Calculated properties

Crystal; Space group; Case; observed; Method; Remark; Result
trigonal TaVC; P3m1, No. 156; -; -; PET-OMat-S (machine-learned potential); -; "shear modulus (Hill average) 94.80 GPa; Young's modulus (Hill average) 248.8 GPa; elastic constant C11 402.4 GPa; elastic constant C12 122.9 GPa; elastic constant C13 134.9 GPa; elastic constant C33 397.5 GPa"
hexagonal MgCu2; P6/mmm, No. 191; -; MgCu2 (Fd-3m): volume 14.42 Å³/atom (diffraction); PET-OMat-S (machine-learned potential); -; volume 14.5 Å³ per atom
rhombohedral ordered In0.5Sc0.5N; R3m, No. 160; -; -; DFT-PBEsol; without LO-TO splitting; highest zone-center phonon 587 cm⁻¹
tetragonal W2Al3; I4/mmm, No. 139; -; -; DFT-PBEsol; -; theoretical band gap 0.00 eV
cubic NaSbF6 (sodium hexafluoroantimonate); Fm-3m, No. 225; [111] axis strained uniaxially by +3%; -; TPSS; -; theoretical band gap 5.28 eV
SiGe; P-3m1; +3% biaxial strain in the (0001) plane, other dimensions held; -; DFT (r2SCAN); -; "energy relative to the unstrained cell 24.62 meV/atom; mean in-plane stress, positive in tension 5.863 GPa"
sinoite (disilicon dinitride oxide); -; [010] axis strained uniaxially by +1%; unstrained Si2N2O (Cmc21): volume 11.76 Å³/atom (diffraction); PET-OMat-S (machine-learned potential); -; volume 12.2 Å³ per atom
2H-SnS2; P-3m1; -; a = 3.64 Å (hP3), density 4.5 g/cm³ (berndtite, synthetic); PBE+D3(BJ); -; "lattice constant a 3.668 Å; lattice constant c 5.782 Å; density 4.507 g/cm³; mean distance to the nearest neighbour 2.583 Å; shortest distance from Sn to its first shell of neighbours 2.583 Å; longest distance from Sn to its first shell of neighbours 2.583 Å"